Simulation summary

Measurements on InCdCsTe3 (C2/c) find a band gap of 1.78 eV (monoclinic). When InCdCsTe$_3$ (C2/c) (based on the r²SCAN-rVV10 crystal structure) is calculated with TASK, the calculated minimum vertical gap between the valence and conduction bands is 2.41 eV.
Experiment gives BeSe (F-43m) a smallest direct gap of 5.5 eV (zincblende, direct gap at zone centre). We ran G0W0@r2SCAN, plus r2SCAN's shift by spin-orbit coupling on zinc blende beryllium selenide (r2SCAN-optimized structure) and found that its calculated minimum vertical gap between the valence and conduction bands is 5.92 eV.
In experiments on NaSb (P21/c), the band gap is 0.82 eV. When NaSb (P2$_1$/c) (based on the r²SCAN-rVV10 crystal structure) is calculated with LC-ωPBE, the calculated minimum vertical gap between the valence and conduction bands is 5.13 eV.
We ran HISS on TeI$_4$ (tellurium tetraiodide) (I4$_1$/amd) (based on the r²SCAN-rVV10 crystal structure) and found that its calculated minimum vertical gap between the valence and conduction bands is 2.46 eV.
Experiment gives Cu2ZnGeS4 (I-4) a band gap of 2.25 eV (single crystal, spectroscopic ellipsometry at room temperature). We ran r2SCAN0 on kesterite Cu2ZnGeS4 (I-4) and found that its calculated minimum vertical gap between the valence and conduction bands is 3.05 eV.
Experiment gives InCsCl3 (I4/m) an optical gap of 3.0 eV (charge-ordered distorted double perovskite, 300 K, optical absorbance). When InCsCl$_3$ (I4/m) (based on the r²SCAN-rVV10 crystal structure) is calculated with HSE06 with spin-orbit coupling, the calculated minimum vertical gap between the valence and conduction bands is 2.69 eV.
As measured, RbH (Fm-3m) has a band gap of 4.91 eV (powder, optical transmission). When NaCl-type rubidium hydride is calculated with r2SCANh, the calculated minimum vertical gap between the valence and conduction bands is 3.92 eV.
Measurements on Ba3V2O8 (R-3m) find an optical gap of 3.57 eV (powder, diffuse reflectance edge). We ran HSE06+D3 on gurimite (barium orthovanadate) and found that its calculated minimum vertical gap between the valence and conduction bands is 5.70 eV.
Experiment gives Mg2SiO4 (Pnma) a band gap of 8.8 eV (forsterite). We ran LAK on forsterite (magnesium orthosilicate) (Pnma) and found that its calculated minimum vertical gap between the valence and conduction bands is 5.84 eV.
When Tl4Ta2S11 (P-1) (on the r2SCAN+rVV10 structure) is calculated with HISS, the calculated minimum vertical gap between the valence and conduction bands is 2.52 eV.
In experiments on CaZnOS (P63mc), the optical gap is 4.5 eV (the peak of the host exciton's band, not its onset, at 10 K, by luminescence excitation spectroscopy, on a powder). When CaZnOS (calcium zinc oxysulfide) (P6$_3$mc) is calculated with BLYP, the calculated minimum vertical gap between the valence and conduction bands is 2.54 eV.
When SiP (Cmc21) is measured, the band gap is 1.71 eV. We ran evGW0 on orthorhombic silicon phosphide (based on the r²SCAN-rVV10 crystal structure) and found that its calculated minimum vertical gap between the valence and conduction bands is 2.33 eV.